Simulation summary

## ordered AlTe0.5Se0.5 (R3m, No. 160)
LDA results
mean atomic volume: 27 Å³ per atom

## hexagonal BaCl2
PBE+D3(BJ) results
mean atomic volume: 29 Å³ per atom
expt.: BaCl2 (Fm-3m): volume = 32.95 Å³/atom (diffraction)

## Cl6SnTl2 (Fm-3m, No. 225)
PBE results
mean atomic volume: 30 Å³ per atom
expt.: volume = 27.53 Å³/atom (diffraction)

## CGe3 (P2_1/m, No. 11)
PET-OMAD-S (machine-learned potential) results
mean atomic volume: 17 Å³ per atom

## O5TaV (I4mm, No. 107)
PBEsol results
mean atomic volume: 17 Å³ per atom
expt.: O5TaV (Pnma): volume = 16.19 Å³/atom (diffraction)

## CoPW (Pnma, No. 62), at 6 GPa
PET-MAD-S 1.6 (machine-learned potential) results
mean atomic volume: 12 Å³ per atom

## Fe (I4/mmm, No. 139), -1.6% uniaxial strain along [100]
SevenNet-0 (machine-learned potential) results
mean atomic volume: 11 Å³ per atom
expt.: unstrained Fe (Im-3m): volume = 11.78 Å³/atom (diffraction)

## Co3NiSi8 (C2/m), +2.4% biaxial strain in the (100) plane
GFN1-xTB (tight binding) results
mean atomic volume: 14 Å³ per atom